Computed values

At the r²SCAN+U+rVV10 level, TiSrRbCl6 [#9] shows a N_v at 300 K of 2.9e+20 cm⁻³, a splitting between the top valence band and the next same-spin band of 0.00 eV and an absolute energy difference between the majority- and minority-spin VBMs of 1.78 eV.
At the r²SCAN shifted to the HSE06 gap level, Rb2Al2O9P2 [#2] shows an index of refraction at 13° to the a-axis for a wavelength of 589 nm of 1.53, a real part of the refractive index at 589 nm with the electric field 25° off the b axis of 1.53 and an index of refraction at 589 nm for light polarized 44° from the c-axis of 1.54.
According to DFT-r2SCAN, TaY4N5 [#79] has an electron occupation of the 4d subshell per yttrium atom of 1.6, an occupied Y 4d band center relative to the Fermi level of -3.95 eV, an electron occupation of the 5d subshell per tantalum atom of 2.9, an occupied Ta 5d band center relative to the Fermi level of -4.91 eV, an electron occupation of the 2p subshell per nitrogen atom of 4.1 and an occupied N 2p band center relative to the Fermi level of -4.42 eV.
According to r²SCAN+rVV10, TiRb3Br7 [#8] has a volume of 35.6 Å³/atom.
According to DFT-r2SCAN, Ni2Y7S2 [#44] has an average Bader volume per Y atom of 20.0 Å^3, an average Bader volume per Ni atom of 32.2 Å^3 and an average Bader volume per S atom of 28.5 Å^3.
At the DFT-r2SCAN level, GaZnCuRu [#47] shows a ħω_p (intraband, unscreened) of 5.53 eV, a minimum Drude plasma frequency over polarization directions of 4.79 eV, a lowest-energy plasmon of 17.08 eV, a plasmonic FOM (−Re ε/Im ε) at 633 nm of 0.02, a solar-weighted absorptance of an optically thick sample of 45 % and a luminous transmittance T_lum for a 10 nm thin film of 42 %.
According to DFT-r2SCAN, Mg2Zn17 [R-3m] has a hyperbolic spectral bandwidth Δ(ħω) of 0.00 eV and a mean interband ε″ (800–2500 nm) of 77.
According to DFT-r2SCAN, Mn4Nb2Si5 [#72] (remark: metallic, and in good metals electrons carry most of the heat) has a Pugh ratio (K/G) of 1.51, a v_l of 6.85 km s⁻¹, a shear-wave speed c_s of 4.07 km s⁻¹, an average acoustic velocity of 4.50 km s⁻¹, a θ_D of 567 K and a minimum lattice thermal conductivity κ_min of 1.5 W/mK.
According to DFT-r2SCAN, La4AcN5 [Immm] has a d_NN(La–N) of 2.61 Å and a d_NN(Ac–N) of 2.68 Å.
At the r²SCAN+rVV10 level, PuLa2Na3S6 [#12] shows a volume of 24.6 Å³/atom.
Measurements on KBe2(BO3)F2 (R-3c) find a bulk modulus of 31 GPa (synchrotron powder XRD to 10.2 GPa). Measurements on KBe2(BO3)F2 (R32) find a density of 2.41 g/cm³ (single crystal). At the DFT-r2SCAN level, KBe2(BO3)F2 (potassium beryllium fluoroborate) [#167] shows a G-modulus of 40.8 GPa, a Young modulus of 97.6 GPa, a transverse contraction ratio of 0.20, a density ρ of 2.44 g/cm³, a bulk modulus B of 27.9 GPa and a universal anisotropy index A^U of 6.3.
At the DFT-r2SCAN level, LaIn4 [Imma] shows an average Bader volume per La atom of 24.8 Å^3 and an average Bader volume per In atom of 27.2 Å^3.
According to DFT-r2SCAN, AuCaF6 [#2] has a magnetic moment of 0.00 μB per atom.
At the DFT-HSE06 level, Sc5Te3 [#193] shows a calculated band gap E_g of 0.00 eV.
According to r²SCAN+U, RuPdMnO6 [#15] has an energy above the hull (EAH) of 98 meV/atom and a density ρ of 6.28 g/cm³.
According to DFT-r2SCAN, UCr2Li3S6 [#12] has a d_NN(Cr–S) of 2.49 Å, a d_NN(Li–S) of 2.51 Å and a d_NN(U–S) of 2.70 Å.